Simulation summary

monoclinic Y24AgAl7O48 (Cm, monoclinic); r2SCAN; volume: 13 Å³/atom
rhombohedral HfTa4Mo5 (R-3m, rhombohedral); r2SCAN; volume: 17 Å³/atom
Hg16Zn8OSe24 (P1), no spin; r²SCAN+rVV10; volume: 26 Å³/atom
La3AlBr3 (Pm-3m); r²SCAN+rVV10; volume: 33 Å³/atom
orthorhombic Na3SrTa4O12 (Amm2, orthorhombic); r2SCAN; volume: 12 Å³/atom
orthorhombic Al2Te2Se (Imm2, orthorhombic); r²SCAN+rVV10; volume: 30 Å³/atom
cubic Hf6Os7Al16 (Fm-3m, cubic); PBEsol; volume: 16 Å³/atom
h-LiMnBO3; r²SCAN+U; volume: 10 Å³/atom [lab value: volume = 10.11 Å³/atom (diffraction)]
monoclinic WSi15C16 (Cm, monoclinic); r2SCAN; volume: 11 Å³/atom
TaPt3 (Pmmn); r²SCAN+rVV10; volume: 15 Å³/atom [lab value: volume = 15.39 Å³/atom (diffraction)]
orthorhombic ScSi2 (Cmcm, orthorhombic); r2SCAN; volume: 17 Å³/atom [lab value: ScSi2 (P6/mmm): volume = 15.02 Å³/atom (diffraction)]
tetragonal Mn3Pt (P-4m2, tetragonal); r2SCAN; volume: 15 Å³/atom [lab value: Mn3Pt (Pm-3m): volume = 14.08 Å³/atom (diffraction)]
orthorhombic SrAl2S4 (Cccm, orthorhombic); r2SCAN; volume: 24 Å³/atom
CeTi2O6 (C2/m); r2SCAN; volume: 12 Å³/atom [lab value: CeTi2O6 (C2/c): volume = 12.28 Å³/atom (diffraction)]
Na3Sr9Rh2 (P-3m1); r2SCAN; volume: 45 Å³/atom
Na3MoN3 (Cc); r2SCAN; volume: 15 Å³/atom